First-principles data

According to GGA-PBEsol, CdSSeZn in No. 115 (at the lattice parameters of MgZnSSe) has a calculated minimum direct energy gap of 1.093 eV. As measured, Cd0.5Zn0.5S0.5Se0.5 (wurtzite, P63mc) has a band gap of 2.45 eV (film, 300 K, optical transmission).
According to GAM, Ca4MgTe5 in No. 166 has a calculated minimum direct energy gap of 2.183 eV.
At the evGW0@r2SCAN level, Al4AsNP2 in No. 8 (at the lattice parameters of Ga4NP2As) shows a calculated minimum direct energy gap of 1.524 eV.
According to HISS, As2In5Sb3 in No. 44 (-4.5% (001) biaxial strain, out-of-plane dimension fixed) has a calculated minimum direct energy gap of 0.856 eV, an energy relative to the unstrained structure of 54.69 meV per atom and an average in-plane normal stress (+ tensile, − compressive) of -6.790 GPa. Measurements on unstrained InAs0.4Sb0.6 (alloy, F-43m) find an optical gap of 0.1 eV (298 K, approximate composition of gap minimum; may be raised by Moss-Burstein shift, optical absorption).
At the N12-SX level, MgO4Zn3 in No. 115 ((001) biaxial strain, ε = +2%) shows a calculated minimum direct energy gap of 3.043 eV. In experiments on MgO4Zn3 (alloy, P63mc), the band gap is 3.83 eV (film, optical absorption).
At the r2SCAN+D4 level, CsCaP in P4/nmm (+1% biaxial strain in the (001) plane, other dimensions held) shows a calculated minimum direct energy gap of 2.127 eV.
According to GLLB-SC, 2H-AlCuO2 has a calculated minimum direct energy gap of 4.214 eV.
According to HSE, B2NP in No. 26 ((100) biaxial strain, ε = -3.6%) has a calculated minimum direct energy gap of 1.507 eV.
According to WC, ScAl3N4 in P3m1 (-3% biaxial strain in the (0001) plane) has a calculated minimum direct energy gap of 2.804 eV.
At the M11 level, AsLi2Na in No. 160 (at the lattice parameters of NaLi2P) shows a calculated minimum direct energy gap of 4.631 eV.
According to HSE, Cl4Fr2Sn in No. 139 has a calculated minimum direct energy gap of 2.252 eV.
According to HSE, InN4Sc2Y in No. 8 has a calculated minimum direct energy gap of 2.431 eV.